Simulation summary

r²SCAN+D4 run on Bi3S4 [R-3m] finished: V/N = 26.4 Å3/atom
r²SCAN+rVV10 run on lead scandium sulfide PbSc2S4 [Pnma] finished: V/N = 21.4 Å3/atom [measured: volume 21.40 Å³/atom (diffraction)]